First-principles data

crystal & symmetry & system & method & result & lab value \\
\hline
monoclinic Ag2 Al1 O12 Sc1 Si4 & C2 & - & HSE06 & net spin moment 0.00 Bohr magnetons per atom & - \\
tetragonal Bi2 Cu1 O6 & I4/m & - & HSE06 & calculated E_g (direct) 1.21 eV & - \\
orthorhombic Gd3 N1 Te3 & Pnma & (100) slab & r2SCAN+rVV10 & surface formation energy 0.34 J/m² & - \\
cubic Mg1 O2 V1 & Fd3̄m & - & r2SCAN+U & largest atomic magnetic moment 2.19 μ_B; J_s 0.00 T; energy advantage of parallel spin alignment over the best alternative arrangement -241 meV per magnetic atom & - \\
tetragonal O4 Si1 Sn1 & I4₁/amd & - & r2SCAN & compression modulus 225 GPa & - \\
tetragonal Al6 As8 Mg1 Si1 & P4̄2₁m & (104) slab & r2SCAN & valence band maximum below the vacuum level 5.30 eV & - \\
orthorhombic Cr1 O4 V1 & Cmmm & - & r2SCAN & largest atomic magnetic moment 2.08 μ_B; J_s 0.61 T; absolute spin polarisation at the Fermi level 100 %; energy advantage of parallel spin alignment over the best alternative arrangement 20 meV per magnetic atom & Cr1 O4 V1 (Cmcm): ordered moment = 2.1 μB (powder, for Cr, 4.2 K, low-resolution neutron diffraction) \\
trigonal C1 Hg2 V2 & P3̄m1 & (0001) slab & r2SCAN & surface formation energy 0.77 J/m² & - \\
rhombohedral Ca3 O1 Si1 & R3̄m & (101̄1) slab & r2SCAN & surface formation energy 1.04 J/m² & - \\
orthorhombic Ge1 N2 Zr4 & Cmcm & - & r2SCAN & mean atomic volume 15.6 Å³ per atom & - \\
rhombohedral Co8 Ge8 Li3 Ti3 V5 & R3m & - & r2SCAN & D_calc 6.98 g cm⁻³; cohesive energy 4.54 eV per atom & - \\
Ni26Pt6Ge30BSb & Pm & - & r2SCAN & heat of formation -0.28 eV per atom & - \\
orthorhombic Hf5 N4 Zr1 & Pmmm & - & r2SCAN & compression modulus 210 GPa & - \\
rhombohedral C2 Hf3 Hg2 N2 Zr2 & R3̄m & (0001) slab & PBEsol & surface formation energy 1.00 J/m² & - \\
SrB2S4 & P21/c & - & r2SCAN & calculated band gap E_g 3.12 eV & - \\
trigonal Cu1 Te2 Y1 & P3m1 & (011̄3) slab & r2SCAN+rVV10 & surface formation energy 0.48 J/m² & - \\
orthorhombic Mg2 Mo1 N4 W1 & Pmmn & (101) slab & r2SCAN & surface formation energy 2.69 J/m² & - \\
K2CuCl3 & Pnma & - & HSE06 & calculated E_g (direct) 4.07 eV & - \\
Ca3CdO4 & I4/mmm & - & HSE06 & calculated band gap E_g 3.29 eV & - \\
orthorhombic Ge1 Si4 Th2 Y1 & Amm2 & - & HSE06 & heat of formation -0.69 eV per atom & - \\
monoclinic O5 Si1 Ti1 Zn1 & Cc & (111̄) slab & r2SCAN & surface formation energy 1.26 J/m² & - \\
V2O5 & Ama2 & - & r2SCAN & elongation of the Wulff shape 1.01 & - \\
tetragonal Ga1 In3 Nb4 Pt4 & I4̄2m & - & evGW0 & calculated band gap E_g 0.91 eV & - \\
orthorhombic Hf2 K1 Se4 & Pnma & - & r2SCAN+rVV10 & D_calc 6.97 g cm⁻³; formation energy with respect to competing phases 51 meV/atom; cohesive energy 5.12 eV per atom; N(E_F) 0.45 per eV per atom & - \\